formula & space group & method & remark & result & experimental value \\
\hline
Cs$_3$As (tricesium arsenide) & P6$_3$cm, No. 185 & PBEsol & - & lattice constant a 10.642 Å; lattice constant c 11.068 Å & a = 10.783, c = 11.147 Å (293 K, diffraction) \\
3C-carborundum & F$\bar{4}$3m, No. 216 & vdW-DF3-opt2 & - & lattice constant a 4.369 Å & a = 4.35 Å (fcc) \\
EuBiW2O9 & Pnma & r2SCAN & - & lattice constant a 32.428 Å; lattice constant b 5.671 Å; lattice constant c 3.987 Å & a = 32.295, b = 5.652, c = 3.985 Å (293 K, diffraction, on the paper's own axes) \\
LuNiSi$_3$ & Cmmm, No. 65 & BEEF-vdW & - & lattice constant a 3.901 Å; lattice constant b 20.915 Å; lattice constant c 3.893 Å & - \\
LaB$_4$ (lanthanum tetraboride) & P4/mbm, No. 127 & PBE & - & lattice constant a 7.311 Å; lattice constant c 4.183 Å & a = 7.324, c = 4.181 Å (UB4 type, powder, 298 K, X-ray diffraction) \\
SrAuSi3 & I4mm & HSE06 & - & lattice constant a 4.403 Å; lattice constant c 9.998 Å & a = 4.409, c = 9.947 Å \\
inyoite (CaB$_3$O$_3$(OH)$_5$·4H$_2$O) & - & rev-vdW-DF2 & it relaxed far from the starting structure & lattice constant a 8.354 Å; lattice constant b 11.378 Å; lattice constant c 10.925 Å; cell angle β 113.27 degrees & - \\
2H-tungsten(IV) selenide & P6$_3$/mmc, No. 194 & PBE & - & lattice constant a 3.321 Å; lattice constant c 15.304 Å & a = 3.286 Å (2H) \\
TbVO$_4$ (terbium orthovanadate) & I4$_1$/amd, No. 141 & rev-vdW-DF2 & - & lattice constant a 7.172 Å; lattice constant c 6.304 Å & a = 7.177, c = 6.329 Å \\
alpha-WB & I41/amd & r2SCAN & - & lattice constant a 3.129 Å; lattice constant c 16.891 Å & a = 3.115, c = 16.93 Å (α, MoB type) \\
NaCl-type ytterbium(II) selenide & - & r2SCAN & - & lattice constant a 5.823 Å & a = 5.933 Å (B1) \\
Heusler Ru$_2$HfSn & - & optB86b-vdW & - & lattice constant a 6.402 Å & - \\
ZrSiS (zirconium silicon sulfide) & P4/nmm, No. 129 & vdW-DF-cx & - & lattice constant a 3.536 Å; lattice constant c 8.039 Å & a = 3.546, c = 8.055 Å (tetragonal layered) \\
B2 ScRu & Pm-3m & HSE06 & - & lattice constant a 3.188 Å & a = 3.203 Å (experimental lattice constant quoted from earlier work) \\
Pb$_4$V$_2$O$_4$(Se$_2$O$_5$)(SeO$_3$)$_4$ & Fdd2, No. 43 & r2SCAN+rVV10 & - & lattice constant a 12.246 Å; lattice constant b 24.546 Å; lattice constant c 12.897 Å & a = 12.215, b = 25.029 Å (single crystal, 296 K, single-crystal X-ray diffraction, on the paper's own axes) \\
orthoferrite YbFeO3 & Pnma & r2SCAN & - & lattice constant a 5.562 Å; lattice constant b 7.538 Å; lattice constant c 5.220 Å & a = 5.557, b = 7.57, c = 5.231 Å (powder XRD, on the paper's own axes) \\